Computed values

| Crystal | Space group | Theory | Result | expt. |
|---|---|---|---|---|
| monoclinic NpLa2Rb2S6 | C2/m | DFT-HSE06 | calculated smallest direct gap 2.81 eV | - |
| monoclinic UGaNaO5 | C2/c | DFT-r2SCAN | calculated smallest direct gap 2.24 eV; bandgap calculated with spin–orbit coupling (SOC) 1.91 eV | - |
| monoclinic PuCeK2O4 | P2/m | DFT-HSE06 | calculated smallest direct gap 2.37 eV | - |
| AgInGe2O6 | C2/c | DFT-HSE06 | calculated smallest direct gap 1.93 eV; bandgap calculated with spin–orbit coupling (SOC) 1.74 eV | - |
| half-Heusler NiScSb | - | DFT-HSE06 | calculated smallest direct gap 1.55 eV; bandgap calculated with spin–orbit coupling (SOC) 0.35 eV; calculated smallest same-k valence-to-conduction gap with SOC 1.50 eV | band gap = 0.38 eV (Arrhenius fit of resistivity) |
| hexagonal Cr2AuHS4 | P-6m2 | DFT-HSE06 | calculated smallest direct gap 2.96 eV; bandgap calculated with spin–orbit coupling (SOC) 2.11 eV | - |
| trigonal MgCsSbCl6 | P312 | DFT-HSE06 | calculated smallest direct gap 4.44 eV; bandgap calculated with spin–orbit coupling (SOC) 4.09 eV; calculated smallest same-k valence-to-conduction gap with SOC 4.10 eV | - |
| orthorhombic VMgCuO4 | Cmcm | DFT-HSE06 | calculated smallest direct gap 2.84 eV; bandgap calculated with spin–orbit coupling (SOC) 2.62 eV | - |
| rhombohedral InCdSbS | R3m | GW (G0W0@HSE06) | calculated smallest direct gap 0.50 eV; spectral weight of the quasiparticle peak at the VBM 0.72; renormalisation factor Z at the conduction-band minimum 0.74 | - |
| monoclinic Ge2SiSe4 | P21/c | DFT-HSE06 | calculated smallest direct gap 2.05 eV; bandgap calculated with spin–orbit coupling (SOC) 2.03 eV | - |
| Ni2In-type calcium hydride | - | DFT-HSE06 | calculated smallest direct gap 3.44 eV; bandgap calculated with spin–orbit coupling (SOC) 1.50 eV | - |
| trigonal FrGaS2O8 | P-3 | DFT-r2SCAN | calculated smallest direct gap 5.76 eV; bandgap calculated with spin–orbit coupling (SOC) 5.61 eV; calculated smallest same-k valence-to-conduction gap with SOC 5.75 eV | - |